Computed values

Task: estimate the LAK result for CaMgAsI (Pmm2) (+1.5% biaxial strain in the (001) plane, other dimensions held).
Answer: calculated smallest direct gap 1.944 eV

Q: What does PBE0@PBE give for In2Ga2Se3Te (P3m1, #156) (under biaxial strain of -0.8% in the (0001) plane)?
A: The calculated smallest direct gap is 1.723 eV.

Task: estimate the PBEsol result for an isolated sheet of Bi2SeTe2 (uniaxial ΔL/L_0 = -1% along the in-plane direction orthogonal to a shortest lattice vector).
Answer: calculated smallest direct gap 1.134 eV

Task: estimate the PBEsol result for an isolated sheet of RbF (fixed CsF cell).
Answer: calculated smallest direct gap 4.888 eV

Q: What does HSE03 give for a sheet of Mo2S3Se?
A: The calculated smallest direct gap is 2.063 eV.

Task: estimate the GW (G0W0 from LDA) result for AlTaO4 (P-4m2, #115) (under 4.5 GPa pressure).
Answer: calculated smallest direct gap 4.991 eV

Q: What does PBE give for Sb3GaAs4 (R3m, #160)?
A: The calculated smallest direct gap is 0.363 eV.

Q: What does HSE06@PBE give for InB2AlP4 (Amm2)?
A: The calculated smallest direct gap is 1.102 eV.

Q: What does PBE give for LiBaLaTeO6 (F-43m, #216) (under 8 GPa pressure)?
A: The calculated smallest direct gap is 3.406 eV.

Task: estimate the GLLB-SC result for a sheet of SnO.
Answer: calculated smallest direct gap 4.482 eV

Q: What does PBEsol give for ordered Sc0.5Al0.5N (P4/mmm, #123) (under biaxial strain of -1.6% in the (110) plane)?
A: The calculated smallest direct gap is 0.485 eV.

Task: estimate the revPBE+D3(BJ) result for SnSi3O8 (C2) (-3.6% biaxial strain in the (001) plane, other dimensions held).
Answer: calculated smallest direct gap 3.634 eV

Q: What does HSE06@PBE give for ZnSnO2 (P4mm)?
A: The calculated smallest direct gap is 2.490 eV.

Q: What does PBE give for ordered In0.5Al0.5P (P3m1, #156) (ε_biax = +1% in the (0001) plane, all other strains zero)?
A: The calculated smallest direct gap is 1.230 eV.
Measurements on In0.5Al0.5P (alloy, F-43m) find a smallest direct gap of 2.69 eV (film, 5 K).

Q: What does PBE give for Sc3AlN4 (R-3m) (-0.75% biaxial strain in the (10-10) plane)?
A: The calculated smallest direct gap is 1.489 eV.

Q: What does HSE06 give for TiGeSi2O8 (Immm) (+2% biaxial strain in the (100) plane, other dimensions held)?
A: The calculated smallest direct gap is 3.389 eV.

Q: What does HSE06 give for Sc2InGaO6 (R3, #146) (under biaxial strain of +1.5% in the (0001) plane)?
A: The calculated smallest direct gap is 4.752 eV.

Q: What does HSE06@PBE give for InAl4GaN6 (P3m1)?
A: The calculated smallest direct gap is 2.737 eV.

Task: estimate the PBEsol result for AlGaN2 (P4/mmm) (-0.5% uniaxial strain along [110]).
Answer: calculated smallest direct gap 2.230 eV

Q: What does r2SCAN give for SrTaSbO6 (F-43m) (on the lattice of CaTaSbO6)?
A: The calculated smallest direct gap is 3.743 eV.

Q: What does HSE06 give for GaSc3O6 (R3, #146) (under biaxial strain of -2% in the (0001) plane)?
A: The calculated smallest direct gap is 6.378 eV.

Q: What does GW (G0W0 from PBE) give for rock-salt CsCl (under 4 GPa pressure)?
A: The calculated smallest direct gap is 7.646 eV.
Experiment gives CsCl (CsCl type, Pm-3m) at ambient pressure a band gap of 8.3 eV (mostly low-temperature values).

Q: What does PBE give for K2TaNbO6 (P4/mmm, #123) (under 10 GPa pressure)?
A: The calculated smallest direct gap is 2.072 eV.

Task: estimate the HSE06@PBE result for InGa2N3 (P6_3mc, #186) (+1% [11-20] uniaxial strain).
Answer: calculated smallest direct gap 1.614 eV

Task: estimate the PBE result for Ge5Si (Imm2, #44).
Answer: calculated smallest direct gap 0.458 eV

Q: What does LDA give for SnWO5 (I4mm, #107) (under 1.5 GPa pressure)?
A: The calculated smallest direct gap is 2.169 eV.

Task: estimate the PBE result for MgCdSn2O6 (R3, #146) (under biaxial strain of -2% in the (0001) plane).
Answer: calculated smallest direct gap 1.977 eV

Q: What does PBE0 give for Zn2As2O7 (C2/m, #12)?
A: The calculated smallest direct gap is 4.930 eV.

Task: estimate the HSE06 result for Hf2SnGeO8 (Immm, #71) (ε_biax = -2.4% in the (001) plane, all other strains zero).
Answer: calculated smallest direct gap 3.909 eV

Q: What does PBE give for Pb2SnTiS6 (Amm2) (at 1 GPa)?
A: The calculated smallest direct gap is 1.270 eV.

Task: estimate the GW (G0W0 from PBE) result for ordered Mg0.5Zn0.5O (Pmn2_1, #31).
Answer: calculated smallest direct gap 3.329 eV
In experiments on Mg0.5Zn0.5O (alloy, P63mc), the band gap is 4.5 eV (film).

Q: What does HSEsol give for cubic BaZrO3 (-0.8% [111] uniaxial strain)?
A: The calculated smallest direct gap is 4.854 eV.
In experiments on unstrained BaZrO3 (cubic perovskite, Pm-3m), the smallest direct gap is 5.3 eV (Gamma-Gamma).